tetragonal CuNiRu (I4mm); PBEsol; resistivity ρ at 300 K 17.5 micro-ohm cm
tetragonal Hf₂Ge (I4/mcm), +4.5% uniaxial strain along [100]; r²SCAN; resistivity ρ at 300 K 25.8 micro-ohm cm; vs experiment: unstrained Hf2Ge (I4/mcm): resistivity = 40 μΩ cm (polycrystal, 293 K, four-probe)
cubic NiCuP (F4̄3m); r²SCAN; resistivity ρ at 300 K 8.0 micro-ohm cm
tetragonal MoTi₂Cd (P4/mmm); r²SCAN; resistivity ρ at 300 K 37.3 micro-ohm cm
orthorhombic W₂Mo (Cmme); PBEsol; resistivity ρ at 300 K 6.0 micro-ohm cm
Pd2CuIn (P4/mmm); PBEsol; resistivity ρ at 300 K 6.8 micro-ohm cm
EuGe2-type BaSi₂, -2.25% biaxial strain in the (11-20) plane, other dimensions held; r²SCAN; resistivity ρ at 300 K 27.3 micro-ohm cm
tetragonal Al₄RhSrSi₂ (P4/mmm); PBEsol; resistivity ρ at 300 K 24.6 micro-ohm cm
tetragonal Al₆CoRu₅ (P4/mmm); PBEsol; resistivity ρ at 300 K 9.7 micro-ohm cm
bcc Mo, -3% uniaxial strain along [001]; PBEsol; resistivity ρ at 300 K 5.3 micro-ohm cm; vs experiment: unstrained Mo (bcc, Im-3m): resistivity = 5.4 μΩ cm (293 K)
monoclinic In₂Ag₃Au (Pm); PBEsol; resistivity ρ at 300 K 10.2 micro-ohm cm
Ti3AuAl2 (P4/mmm), on the lattice of Ti3CuAl2; PBEsol; resistivity ρ at 300 K 23.2 micro-ohm cm
orthorhombic MoW₃ (Pmm2); PBEsol; resistivity ρ at 300 K 15.0 micro-ohm cm
hexagonal Sr₂Si₃Al (P6̄m2), on the lattice of Sr2Ga3Al; r²SCAN; resistivity ρ at 300 K 57.9 micro-ohm cm
orthorhombic MoP₂ (Cmc2₁), +4.5% shear strain between [001] and [010]; PBEsol (remark: doubtful); resistivity ρ at 300 K 40.5 micro-ohm cm; vs experiment: unstrained MoP2 (orthorhombic Cmc21): resistivity = 25.78 μΩ cm (single crystal, 300 K, four-probe resistivity)
hexagonal InAu₅ (P6̄2m); r²SCAN; resistivity ρ at 300 K 9.4 micro-ohm cm